* LaIr2Al2, (100) film, about 8 Å thick (on the ordered crystal's own axes), with Ga for the outermost Al: HISS calculated electronic band gap 0.0 eV
* Ag4Al5 (I4/mmm), (100) surface, 17.1 Å film: r2SCAN calculated electronic band gap 0.0 eV
* hexagonal barium gold copper arsenide (Ba2AuCuAs2) (#187), (11-20) facet, 8.8 Å thick: HSE06 calculated electronic band gap 1.0 eV
* LaYTaNbO8 (C2): r2SCAN calculated electronic band gap 4.1 eV
* rhombohedral cesium zinc arsenide (Cs4ZnAs2) (#166), (11-20) facet, 15.4 Å thick: HSE06 calculated electronic band gap 0.9 eV
* monoclinic Sn3VSSe7 (#8), isolated sheet, 1L: LDA calculated electronic band gap 0.0 eV
* monoclinic yttrium scandium aluminum oxide (Y2ScAlO6) (#14), (010) facet, 8.3 Å thick: HSE06 calculated electronic band gap 4.9 eV
* trigonal Al3GaP2As2 (#156): r²SCAN+rVV10 calculated electronic band gap 1.7 eV
* tetragonal iron rhodium selenide (FeRhSe2) (#115): r²SCAN+D3(BJ) calculated electronic band gap 0.0 eV
* (100)-oriented orthorhombic SnGe2Se2Te surface (#36), 8.7 Å thick: r2SCAN calculated electronic band gap 0.9 eV
* Cs2NaFeCl6 double perovskite (Fm-3m), (110) surface, 7.3 Å film: HSE06 calculated electronic band gap 3.3 eV [experiment: bulk Cs2NaFeCl6 (cubic ordered double perovskite, Fm-3m): band gap 2.48 eV (single crystal, 90 K, optical absorption)]
* rhombohedral strontium indium oxide (Sr3In4O9) (#155): PBEsol calculated electronic band gap 1.6 eV
* tetragonal palladium aluminum germanide (Pd7AlGe2) (#139): r2SCAN calculated electronic band gap 0.0 eV
* InAlPSb (Cc), (010) surface, 8.5 Å film: r2SCAN calculated electronic band gap 1.4 eV
* (010)-oriented monoclinic ordered CdS0.2Te0.8 surface (#8), 6.8 Å thick: HSE06 calculated electronic band gap 2.3 eV
* tetragonal thallium indium fluoride (TlInF3) (#139), (100) facet, 8.6 Å thick: vdW-DF2 calculated electronic band gap 2.4 eV